DFT results

With HSE, we obtain for Cd2HgZnSe4 (Amm2) a calculated widest gap near the Fermi level of 1.061 eV and a calculated gap between filled and empty levels of 1.061 eV. With DSH, we obtain for Al2TaNbO8 (C2) a calculated widest gap near the Fermi level of 5.182 eV and a calculated gap between filled and empty levels of 5.182 eV. With HSE, we obtain for Pd substituting for Mg (site 1 of 2) in Mg2SiO4 (P-3m1) (1 in 8) a calculated widest gap near the Fermi level of 2.973 eV, a calculated gap between filled and empty levels of 2.973 eV, a net spin moment of the cell of 2 μB and a largest spin moment on one atom of 1.522 μB. Measurements on undoped Mg2SiO4 (forsterite, Pnma) find an optical gap of 7.5 eV (single crystal, onset of absorption, possibly excitonic, band gap may be higher, optical transmission). Calculations on the point defect Te_I (site 1 of 2) in Na2GaI3 (C2/m) (1 in 15) with RS-DDH yield a calculated widest gap near the Fermi level of 2.173 eV, a calculated gap between filled and empty levels of 1.294 eV, a net spin moment of the cell of 1 μB and a largest spin moment on one atom of 0.246 μB. With r²SCAN, we obtain for Pb8Sn2S5Te5 (P1) a calculated widest gap near the Fermi level of 0.833 eV and a calculated gap between filled and empty levels of 0.833 eV. Calculations on Sb substituting for Te in Ag5PO4Te (P4/nmm) (1 in 4) with HSE yield a calculated widest gap near the Fermi level of 1.018 eV and a calculated gap between filled and empty levels of 0.000 eV. Calculations on a neutral S vacancy (4-fold site) in KAlS2 (C2) (32-atom cell) with r2SCAN+rVV10 yield a calculated widest gap near the Fermi level of 2.836 eV and a calculated gap between filled and empty levels of 2.836 eV. With HISS, we obtain for Ga5Al2Sb7 (I-4m2) a calculated widest gap near the Fermi level of 1.497 eV and a calculated gap between filled and empty levels of 1.497 eV. With HSE, we obtain for In substituting for Hg in HgGaAlTe4 (I-4) (1 in 5) a calculated widest gap near the Fermi level of 1.589 eV and a calculated gap between filled and empty levels of 0.000 eV. With r2SCAN+rVV10, we obtain for the point defect Na_Sb (site 2 of 2) in hexagonal GST-147 (P-3m1) (1 in 16) a calculated widest gap near the Fermi level of 0.278 eV and a calculated gap between filled and empty levels of 0.000 eV. In the lab, GeSb4Te7 (amorphous) shows an optical gap of 0.5 eV (film, optical transmission). Calculations on the point defect V_Ga^× (site 4 of 5) in InGa5P2As4 (Cm) (36-atom cell) with r²SCAN yield a calculated widest gap near the Fermi level of 0.987 eV and a calculated gap between filled and empty levels of 0.000 eV. With DD-PBE0, we obtain for Cs2SnCl4Br2 (I4/mmm) a calculated widest gap near the Fermi level of 5.141 eV and a calculated gap between filled and empty levels of 5.141 eV. Calculations on the point defect Ga_Al^× in GaAlSe3 (R3c) (30-atom cell) with HSE yield a calculated widest gap near the Fermi level of 0.765 eV and a calculated gap between filled and empty levels of 0.765 eV. With TASK, we obtain for the point defect Sb_P in low-temperature monoclinic bismuth(III) phosphate (1 in 4) a calculated widest gap near the Fermi level of 4.176 eV and a calculated gap between filled and empty levels of 4.176 eV. When BiPO4 (P21/c) is measured, the optical gap is 3.8 eV (from a Tauc plot for an indirect gap, at an unstated temperature, by diffuse reflectance, on a powder). With GGA-PBEsol, we obtain for the point defect Ag_Ca in CaLa2HfO6 (P21/c) (1 in 4) (remark: doubtful: the moment doesn't fit the electron count, so bands are partly filled on this k-mesh) a calculated widest gap near the Fermi level of 3.021 eV and a calculated gap between filled and empty levels of 0.000 eV. Calculations on a 2D sheet of germanium diarsenide with HISS yield a calculated widest gap near the Fermi level of 2.194 eV and a calculated gap between filled and empty levels of 2.194 eV. Calculations on m-hafnium dioxide with HSE yield a calculated widest gap near the Fermi level of 5.620 eV and a calculated gap between filled and empty levels of 5.620 eV. In the lab, it shows a band gap of 6.0 eV (monoclinic, approximate). With HSE, we obtain for the point defect Si_N in CsC2N2I3 (Pmmn) (1 in 8) a calculated widest gap near the Fermi level of 1.861 eV, a calculated gap between filled and empty levels of 1.182 eV, a net spin moment of the cell of 1 μB and a largest spin moment on one atom of 0.288 μB. Calculations on skippenite (Bi2Se2Te) (R-3m) with r2SCAN-L yield a calculated widest gap near the Fermi level of 0.950 eV and a calculated gap between filled and empty levels of 0.950 eV. In experiments on Bi2Se2Te (alloy, R-3m), the band gap is 0.25 eV (ARPES at 10-80 K). Calculations on Ga2Al4P3As3 (Pmm2) with PBE0 yield a calculated widest gap near the Fermi level of 2.604 eV and a calculated gap between filled and empty levels of 2.604 eV. With DD-RSH-CAM, we obtain for the point defect Ge_Mn in Ac2MnNiO6 (C2/m) (1 in 4) a calculated widest gap near the Fermi level of 2.833 eV, a calculated gap between filled and empty levels of 2.833 eV, a net spin moment of the cell of 17 μB and a largest spin moment on one atom of 3.089 μB. Calculations on YInGeS4 (P21) with HSE yield a calculated widest gap near the Fermi level of 2.425 eV and a calculated gap between filled and empty levels of 2.425 eV. Calculations on the point defect Al_Ga^× (site 2 of 2) in InGa4AlN6 (R3) (24-atom cell) with SCAN yield a calculated widest gap near the Fermi level of 2.203 eV and a calculated gap between filled and empty levels of 2.203 eV. With r²SCAN, we obtain for PbSn2ZnS4 (Cm) a calculated widest gap near the Fermi level of 1.331 eV and a calculated gap between filled and empty levels of 1.331 eV.